Calculated properties

Within HSEsol, NbAl intermetallic (Cmcm) is found to have a mean density of states in a window of roughly ±0.2 eV centred on E<sub>F</sub> of 0.223 states/eV per atom and a Fermi velocity averaged over the Fermi surface of 5.755 10⁵ m/s.
chalcopyrite ZnGeP<sub>2</sub> ((001) in-plane biaxial strain of -1%) was studied in SCAN, where its volume equals 19.6 Å^3/atom. When unstrained ZnGeP2 (I-42d) is measured, the volume is 20.05 Å³/atom (diffraction).
the lanthanum zirconium nitride LaZr<sub>3</sub>N<sub>4</sub> (Pm-3m) was studied in PET-OMAD-S (machine-learned potential), where its bulk modulus K equals 200 GPa.
Li<sub>2</sub>GeS<sub>3</sub> (Imm2) was studied in r2SCAN meta-GGA, where its hole effective mass m<sub>h</sub>* harmonically averaged over directions equals 1.076 m0.
Within r2SCAN0, chalcopyrite InCuSe<sub>2</sub> (I-42d) (under uniaxial strain of +1.6% in the [110] direction, other dimensions fixed) is found to have a computed minimum vertical band gap of 1.559 eV. In the lab, unstrained InCuSe2 (chalcopyrite, I-42d) shows a band gap of 0.98 eV.
the scandium aluminum nitride ScAlN<sub>2</sub> (P4mm) was studied in DFT (PBEsol), where its enthalpy of formation equals -1.59 eV/atom.
Au<sub>3</sub>Ag intermetallic (Pmm2) (P = 3 GPa) was studied in HSE06 hybrid DFT, where its mean density of states in a window of roughly ±0.2 eV centred on E<sub>F</sub> equals 0.263 states/eV per atom and its Fermi velocity averaged over the Fermi surface equals 13.32 10⁵ m/s.
MgSrBaTeO<sub>6</sub> (Cm) was studied in r2SCAN meta-GGA (remark: doubtful: the cell is unstable against strain in DFT), where its bulk modulus K equals 131 GPa.
Ba3SrSbBr5 (Imm2) was studied in PET-OMat-S+D3(BJ) (machine-learned potential), where its Debye characteristic temperature from elastic data equals 154.9 K.
Within r2SCAN meta-GGA, PbCd2Te3 (Imm2) (remark: without LO-TO splitting) is found to have an ω<sub>max</sub>(Γ) of 143 cm^-1.
the rubidium potassium iodide Rb<sub>3</sub>KI<sub>8</sub> (Cm) was studied in PET-OMAD-S (machine-learned potential) (remark: without LO-TO splitting), where its ω<sub>max</sub>(Γ) equals 156 cm^-1.
Al3BN2P2 (P-4m2) (+2.4% biaxial strain in the (001) plane) was studied in r2SCAN meta-GGA (remark: without LO-TO splitting), where its ω<sub>max</sub>(Γ) equals 705 cm^-1.
the sodium tin cadmium telluride Na<sub>2</sub>SnCd<sub>2</sub>Te<sub>4</sub> (C2/m) was studied in r2SCAN+SOC, where its enthalpy of formation equals -0.61 eV/atom.
the strontium calcium sulfide Sr<sub>3</sub>CaS<sub>4</sub> (Pm-3m) was studied in SG4, where its CBM effective mass equals 0.40 m0.
the rubidium potassium calcium hydride RbKCaH<sub>4</sub> (I4mm) (sheared by +3.6% between the [001] and [100] axes) was studied in r2SCAN meta-GGA (remark: without LO-TO splitting), where its ω<sub>max</sub>(Γ) equals 1211 cm^-1.
Within optB88-vdW, the palladium boride PdB<sub>4</sub> (R-3m) (remark: doubtful: it includes the strain energy of another functional's geometry) is found to have an enthalpy of formation of 0.14 eV/atom.
Within r2SCAN meta-GGA, the sodium bismuth telluride NaBiTe<sub>2</sub> (R3m) is found to have a CBM effective mass of 0.17 m0.
Within DFT (PBEsol), CaLaTi<sub>4</sub>Ir<sub>6</sub> intermetallic (I4/mmm) is found to have an enthalpy of formation of -0.72 eV/atom.
the hafnium titanium arsenide Hf<sub>2</sub>Ti<sub>2</sub>As (P-3m1) was studied in HSE06 hybrid DFT, where its lowest optical-branch frequency at the BZ center (negative for an imaginary mode) equals 80.75 cm^-1.
AuInGa<sub>2</sub> intermetallic (P4/mmm) (lattice fixed to that of AuInSn<sub>2</sub>) was studied in r2SCAN meta-GGA, where its ρ<sub>0λ</sub> along c equals 12.27 10⁻¹⁶ Ω m².
In6N3PAs2 (P31m) was studied in DFT (PBEsol), where its Debye characteristic temperature from elastic data equals 253.3 K.
HfNb<sub>3</sub>AuIn intermetallic (P1) was studied in HSE12s, where its computed electronic band gap equals 0.00 eV.
WMoRhPt (Pmmm) was studied in PET-OMAD-S (machine-learned potential), where its enthalpy of formation equals -0.24 eV/atom.
Ca4CoCuAg2N2 (I4/mmm) (at the lattice parameters of Sr4CoCuAg2N2) was studied in BEEF-vdW, where its mean density of states in a window of roughly ±0.2 eV centred on E<sub>F</sub> equals 0.495 states/eV per atom, its spin polarization around the Fermi energy equals -25.02 % and its max. atomic spin moment m<sub>s</sub> equals 1.487 μB.
Within DFT (PBEsol), Ge4Si3C (Pm) (-3.6% biaxial strain in the (100) plane) (remark: without LO-TO splitting) is found to have an ω<sub>max</sub>(Γ) of 591 cm^-1.
Within HSEsol, B3AlAsSb3 (R3m) is found to have a mean density of states in a window of roughly ±0.2 eV centred on E<sub>F</sub> of 0.117 states/eV per atom.
ZnCd<sub>2</sub>S<sub>2</sub>Te (P3m1) was studied in M11, where its computed minimum vertical band gap equals 4.923 eV.
Within SevenNet-l3i5 (machine-learned potential), Ni2CoGa (F-43m) is found to have an enthalpy of formation of -0.19 eV/atom.
Within DFT (PBEsol), TiAg<sub>2</sub>Al<sub>3</sub> intermetallic (Pm) (lattice fixed to that of TiCu<sub>2</sub>Al<sub>3</sub>) is found to have an electron-phonon coupling strength λ of 0.228 and a mean free path l<sub>e</sub> of conduction electrons at 300 K of 13.40 nm.
ottemannite (Sn<sub>2</sub>S<sub>3</sub>) (under uniaxial strain of +1% in the [010] direction) was studied in DFT (PBEsol), where its lowest optical-branch frequency at the BZ center (negative for an imaginary mode) equals 32.14 cm^-1.
the cesium cadmium arsenide CsCdAs (P4/nmm) was studied in DFT (PBEsol), where its volume equals 30.6 Å^3/atom.
AlCuSTe (Cc) (biaxially strained by +3% in the (001) plane, cell otherwise fixed) was studied in r2SCAN meta-GGA (remark: without LO-TO splitting), where its ω<sub>max</sub>(Γ) equals 379 cm^-1.